crystal  space group  case  functional  result  measured
lead hafnium titanium oxide (Pb<sub>3</sub>Hf<sub>2</sub>TiO<sub>9</sub>)  P3m1  -  HSE  theoretical minimum vertical band gap 4.011 eV  -
InGaSTe<sub>2</sub>  Cc  -0.5% isotropic strain within the (001) plane  GGA-PBEsol  theoretical minimum vertical band gap 1.144 eV  -
chalcopyrite LiInS<sub>2</sub>  -  -  GGA-PBEsol  theoretical minimum vertical band gap 2.166 eV  LiInS2 (orthorhombic wurtzite-type (beta-NaFeO2 type), Pna21): band gap = 3.57 eV (single crystal, 300 K, optical absorption edge)
rutile GeO2  P42/mnm  -  PBEsol+D3(BJ)  theoretical minimum vertical band gap 1.594 eV  band gap = 4.68 eV (rutile)
rock-salt CaO  Fm-3m  -3% [110] uniaxial strain  GGA-PBEsol  theoretical minimum vertical band gap 3.812 eV  unstrained CaO (NaCl structure, Fm-3m): smallest direct gap = 6.88 eV (2 K, at X)
YTlGeCl<sub>6</sub>  P312  -  LDA  theoretical minimum vertical band gap 3.632 eV  -
gallium sulfide (Ga<sub>2</sub>S<sub>3</sub>)  R-3  -  r²SCAN  theoretical minimum vertical band gap 1.165 eV  Ga2S3 (monoclinic, Cc): band gap = 3.05 eV (single crystal, 300 K, thermoreflectance)
CsMg<sub>4</sub>PAs<sub>2</sub>  P4/mmm  -  GW (G0W0@HSE06)  theoretical minimum vertical band gap 2.255 eV  -
Ag<sub>2</sub>SiSTe<sub>2</sub>  Cmc2<sub>1</sub>  -  HISS  theoretical minimum vertical band gap 1.970 eV  -
InAl2PSb2  P3m1  -  HSE  theoretical minimum vertical band gap 0.324 eV  -
rubidium bromide (RbBr<sub>3</sub>)  P-1  using the KBr<sub>3</sub> cell parameters  LDA  theoretical minimum vertical band gap 1.395 eV  -
PbSiO<sub>4</sub>  Cmmm  -  mBJ  theoretical minimum vertical band gap 1.446 eV  -
MgHg<sub>4</sub>S<sub>4</sub>Se  R3m  +1.6% biaxial (0001) strain at constant perpendicular cell length  HSE  theoretical minimum vertical band gap 0.706 eV; energy difference ΔE with respect to the unstrained lattice 5.349 meV/atom; mean in-plane stress (negative in compression) 1.993 GPa  -
ScGaAl2N4  R3m  +1.5% biaxial strain in the (0001) plane  LAK  theoretical minimum vertical band gap 3.421 eV  -
In<sub>5</sub>Al<sub>2</sub>As<sub>4</sub>P<sub>3</sub>  R3m  shear strain of +6.75% between the [1-100] and [0001] directions  HSE  theoretical minimum vertical band gap 0.979 eV; energy difference ΔE with respect to the unstrained lattice 11.74 meV/atom; τ<sub>shear</sub> 2.201 GPa  -
cadmium zinc selenide (Cd<sub>2</sub>Zn<sub>3</sub>Se<sub>5</sub>)  I-4m2  -  WC  theoretical minimum vertical band gap 0.903 eV  -
Cd<sub>5</sub>ZnSSe<sub>5</sub>  R3  -  HSE12s  theoretical minimum vertical band gap 1.861 eV  -
MgSiO<sub>3</sub>  R32  at a pressure of 4 GPa  DD-RSH-CAM  theoretical minimum vertical band gap 9.648 eV  MgSiO3 (enstatite, Pbca) at ambient pressure: band gap = 8.8 eV (300 K, normal-incidence specular reflectance)
cesium rubidium silver antimonide (CsRbAgSb)  Ama2  +3% biaxial (001) strain at constant perpendicular cell length  HSE  theoretical minimum vertical band gap 1.590 eV  -
rubidium barium tantalum oxide (RbBa<sub>2</sub>TaO<sub>5</sub>)  Immm  -  GW (G0W0@HSE06)  theoretical minimum vertical band gap 5.182 eV  -
strontium hafnium oxide (SrHfO<sub>3</sub>)  Cmcm  -  DD-r²SCANH+SOC  theoretical minimum vertical band gap 5.907 eV  SrHfO3 (Pnma): band gap = 6.1 eV (film, spectroscopic ellipsometry)
NaBaSb  P4/nmm  -  B3PW91  theoretical minimum vertical band gap 1.613 eV  -
magnesium mercury selenide (Mg<sub>3</sub>HgSe<sub>4</sub>)  Cmmm  using the Mg<sub>3</sub>HgS<sub>4</sub> cell parameters  HSE  theoretical minimum vertical band gap 0.421 eV  -
ScAlN2  R3m  -  BEEF-vdW  theoretical minimum vertical band gap 3.236 eV  -
Y6TeO12  R-3  -  HSE  theoretical minimum vertical band gap 5.109 eV  -
ZnIn2TiO6  R3  -3% uniaxial strain along [0001]  vdW-DF-cx  theoretical minimum vertical band gap 2.488 eV  -
LiCaN  P42/mmc  -  evGW0@r²SCAN  theoretical minimum vertical band gap 2.461 eV  -
Mg<sub>3</sub>Zn<sub>3</sub>S<sub>2</sub>Se<sub>4</sub>  Cm  +1% [010] uniaxial strain  LDA  theoretical minimum vertical band gap 1.745 eV  -
HfTiSi2O8  C222  -  DD-PBE0  theoretical minimum vertical band gap 4.761 eV  -
Zn4SeTe3  R3m  -  LDA  theoretical minimum vertical band gap 0.492 eV  -
Cu3AgCl4  I-42m  +0.8% biaxial strain in the (001) plane  HSEsol  theoretical minimum vertical band gap 2.091 eV; energy difference ΔE with respect to the unstrained lattice 0.207 meV/atom; mean in-plane stress (negative in compression) 0.204 GPa  -
ScGaN2  R-3m  -  GLLB-SC  theoretical minimum vertical band gap 4.122 eV  -